DFT results

When ordered CaZn2S2.5Se0.5 (P3m1) is calculated with DFT-PBEsol (remark: without LO-TO splitting), the maximum zone-center phonon frequency (no LO-TO splitting) is 381 cm^-1.

When ordered NbZr0.5Ti0.5S2Se2 (C2/m) is calculated with r2SCAN+D3(BJ) (remark: without LO-TO splitting), the maximum zone-center phonon frequency (no LO-TO splitting) is 359 cm^-1.

When AgNCO (P21/m) ((001)-plane biaxial strain: +2%, cell clamped out of plane) is calculated with rVV10 (remark: without LO-TO splitting), the maximum zone-center phonon frequency (no LO-TO splitting) is 2148 cm^-1. Experimentally, unstrained AgNCO (P21/m) has a highest zone-centre phonon of 2152 cm⁻¹ (powder, FT-IR absorption).

We ran DFT-HSE06 on ordered AgIn0.5Ga0.5F3 (C2/m) (using the Ag2AuGaF6 cell parameters) (remark: without LO-TO splitting) and found that its maximum zone-center phonon frequency (no LO-TO splitting) is 534 cm^-1.